DFT results

crystal, symmetry, system, experimental value, theory, remark, result
HgSb2Se2Cl2, C2/m, +2.4% biaxial strain in the (001) plane, -, r2SCAN meta-GGA, -, min. optical phonon freq. at Γ (imag. as negative) -53.51 cm-1
RbBiSe2, R-3m, -, -, DFT (PBEsol), -, "min. optical phonon freq. at Γ (imag. as negative) 56.23 cm-1; ⟨ε_∞⟩ 9.280; mean κ_lat (T = 300 K) 1.609 W/m-K; κ_L perpendicular to c at 300 K 1.776 W/m-K; κ_L,c(300 K) 1.275 W/m-K; Tr(κ_L)/3 at 300 K with zero isotopic mass variance 1.615 W/m-K"
Zn2NiSi, No. 139, fixed NiCu2Si cell, -, HSE06 hybrid DFT, "doubtful: the cells may be in different spin or electronic states, so their differences needn't come from the stated change", net spin moment 0.06 μB per atom
CaRb2F4, No. 139, -, -, PET-MAD-S 1.6 (machine-learned potential), without LO-TO splitting, ω_max(Γ) 441 cm-1
GaLuTe3, No. 36, fixed ScGaTe3 cell, -, r2SCAN+rVV10, -, calculated minimum direct energy gap 0.554 eV
Pt2IrW3, No. 123, -, -, DFT (PBEsol), -, volume 15.0 Å³ per atom
Mg2YIn5O2, I4/mmm, -, -, HSE06 hybrid DFT, -, calculated E_gap 0.00 eV
TlNiCoMn, No. 216, -, -, DFT (PBEsol), -, min. optical phonon freq. at Γ (imag. as negative) 173.4 cm-1
Cd2Au2La, No. 69, -, -, r2SCAN meta-GGA, -, N(E) within ~0.4 eV of E_F 0.497 states/eV per atom; maximum phonon frequency at Γ (simulation cell) 162.7 cm-1
LaCoNiP2, I-4m2, -, -, PET-OMat-S (machine-learned potential), -, formation energy per atom -0.98 eV/atom
BaAu2Sn2, I4/mmm, +1.5% shear strain between [110] and [001], -, MACE-MPA-0 (machine-learned potential), -, E(ε) − E(0) 0.432 meV/atom; shear stress 0.337 GPa
BiIn4Sb3S12, No. 6, -, -, HSE06 hybrid DFT, doubtful: it includes the strain energy of another functional's geometry, "E_mix (ref. InSbS3 and InBiS3, both Pnma) 1.023 meV/atom"
GaCuTeSe, No. 9, -, -, r2SCAN meta-GGA, -, isotropic aggregate V_S 2.281 km s⁻¹; Debye characteristic temperature from elastic data 260.9 K
Al2BP3, No. 44, +1.5% biaxial strain parallel to (001), -, DFT-LDA, -, E(ε) − E(0) 4.068 meV/atom; mean in-plane stress (negative in compression) 2.565 GPa
NiBa2Si3, No. 25, -, -, HSE06 hybrid DFT, -, volume 24.4 Å³ per atom
CsLiSO4, F-43m, on the lattice of CsLiSeO4, -, HSE06 hybrid DFT, -, calculated E_gap 6.63 eV
LuScAu2O6, P2/m, -, -, HSE06 hybrid DFT, -, calculated E_gap 1.75 eV
SrLaF5, C2/c, -, -, SevenNet-l3i5 (machine-learned potential), -, formation energy per atom -4.07 eV/atom
ZrS2, R-3m, at 2 GPa, -, PET-OMAD-S+D3(BJ) (machine-learned potential), -, volume 20.1 Å³ per atom
CuScMgP2, No. 156, -, -, PET-MAD-S 1.6 (machine-learned potential), -, bulk modulus 68 GPa
Zn2MgGe3As6, No. 5, -, -, SevenNet-0 (machine-learned potential), -, VRH shear modulus G 16.22 GPa; Young's modulus E in the Hill approximation 44.37 GPa; Poisson's ratio (Voigt–Reuss–Hill average) 0.367; longitudinal acoustic velocity (polycrystalline average) 4.061 km s⁻¹; isotropic aggregate V_S 1.859 km s⁻¹; Debye characteristic temperature from elastic data 215.5 K
TaRuAgCu, Pmmm, -, -, DFT (PBEsol), -, bulk modulus 210 GPa
Zr2NbC, No. 63, -, -, HSE12s, -, calculated E_gap 0.00 eV
Hg2MgS3, No. 9, -, -, HSE06 hybrid DFT, -, min. optical phonon freq. at Γ (imag. as negative) 27.30 cm-1
monoclinic digallium trisulfide, No. 9, -, "volume = 21.34 Å³/atom (294 K, diffraction)", DFT (PBEsol), -, volume 21.3 Å³ per atom
Pt4WHf, No. 47, -, -, PET-OMat-S (machine-learned potential), -, min. optical phonon freq. at Γ (imag. as negative) 76.66 cm-1
C15 Laves phase V2Ta, -, "uniaxial strain ∥ [110]: -3%, transverse dimensions constant", -, r2SCAN meta-GGA, -, ⟨d_NN⟩ 2.602 Å; distance from vanadium to the closest atom in its first coordination shell 2.435 Å; longest center-to-vertex distance in the V coordination polyhedron 2.510 Å
Cd4SSe3, No. 6, "+1.6% biaxial strain in (001), no Poisson relaxation", -, HSE06 hybrid DFT, -, min. optical phonon freq. at Γ (imag. as negative) 40.42 cm-1
Al2ZnAgY, No. 107, -, -, DFT (PBEsol), -, elastic tensor component C33 130.7 GPa; elastic tensor component C44 51.10 GPa; Poisson's ratio (Voigt–Reuss–Hill average) 0.298; longitudinal acoustic velocity (polycrystalline average) 5.137 km s⁻¹; isotropic aggregate V_S 2.755 km s⁻¹; Debye characteristic temperature from elastic data 344.9 K
Cd3Mg3S5Te, P3m1, -, -, HSE06 hybrid DFT, doubtful: it includes the strain energy of another functional's geometry, formation energy per atom -1.08 eV/atom
AlSnInSc, No. 47, -, -, r2SCAN meta-GGA, -, calculated density 5.948 g/cc; ⟨d_NN⟩ 3.022 Å; cell length a 4.249 Å; lattice constant b 4.297 Å; lattice parameter c 4.670 Å; mean bond length between the Sn site and its 12 nearest neighbours 3.117 Å
AgCu2Ru3, No. 156, -, -, DFT (PBEsol), -, volume 13.4 Å³ per atom